Simulation summary

Compound; Space group; Case; Theory; Remark; Result; experiment
fluorite-type LaH2; -; -; r2SCAN meta-GGA; -; "density of states within about 0.2 eV of the Fermi energy 0.305 states/eV per atom; average electron speed at the Fermi level 5.327 10⁵ m/s; directionally averaged bare plasma frequency 3.974 eV; direction-averaged ρλ 17.33 10⁻¹⁶ Ω m²"; LaH2 (Fm-3m): plasma energy = 3.88 eV (film, ellipsometry)
HfRh2Zn; Fm-3m; -; r2SCAN meta-GGA; -; "density of states within about 0.2 eV of the Fermi energy 0.188 states/eV per atom; average electron speed at the Fermi level 4.716 10⁵ m/s; directionally averaged bare plasma frequency 2.837 eV; direction-averaged ρλ 38.30 10⁻¹⁶ Ω m²"; -
NbPt; Pmma; +1.6% uniaxial deformation along [001]; optB86b-vdW; -; "density of states within about 0.2 eV of the Fermi energy 0.875 states/eV per atom; average electron speed at the Fermi level 3.982 10⁵ m/s; strain energy 3.867 meV per atom; uniaxial stress (tension positive) 4.931 GPa"; -
Ir2PtNi; Pmmm; -; r2SCAN meta-GGA; -; "density of states within about 0.2 eV of the Fermi energy 1.185 states/eV per atom; average electron speed at the Fermi level 3.215 10⁵ m/s"; -
TaRuN2; Pmm2; -; optPBE-vdW; -; "density of states within about 0.2 eV of the Fermi energy 0.379 states/eV per atom; average electron speed at the Fermi level 4.077 10⁵ m/s; directionally averaged bare plasma frequency 4.141 eV; direction-averaged ρλ 13.81 10⁻¹⁶ Ω m²"; -
ScPtAu; I4mm; -; DFT (PBEsol); -; "density of states within about 0.2 eV of the Fermi energy 0.498 states/eV per atom; average electron speed at the Fermi level 4.812 10⁵ m/s; G_Hill 42.37 GPa; Hill-averaged Young's modulus 116.4 GPa; C11 171.4 GPa; C12 154.7 GPa"; -
BaPt3Ag2; P6/mmm; fixed BaPt3Cu2 cell; DFT-LDA; -; density of states within about 0.2 eV of the Fermi energy 0.505 states/eV per atom; -
AgAl7; P4/mmm; -; r2SCAN meta-GGA; doubtful; density of states within about 0.2 eV of the Fermi energy 0.347 states/eV per atom; -
Ni3AuIn4; Im-3m; -; HSE12; -; density of states within about 0.2 eV of the Fermi energy 0.207 states/eV per atom; -
fluorite-type CoSi2; Fm-3m; +2.25% shear strain between [110] and [001]; AM05; -; "density of states within about 0.2 eV of the Fermi energy 0.346 states/eV per atom; average electron speed at the Fermi level 7.375 10⁵ m/s"; -
LuNiSiN; P4/nmm; -; r2SCAN meta-GGA; -; "density of states within about 0.2 eV of the Fermi energy 0.326 states/eV per atom; G_Hill 84.13 GPa; Hill-averaged Young's modulus 216.6 GPa; C11 220.9 GPa; C12 130.2 GPa; C13 126.3 GPa"; -
AuCu3Hg4; P4/mmm; fixed AuCu3Zn4 cell; SG4; -; density of states within about 0.2 eV of the Fermi energy 0.226 states/eV per atom; -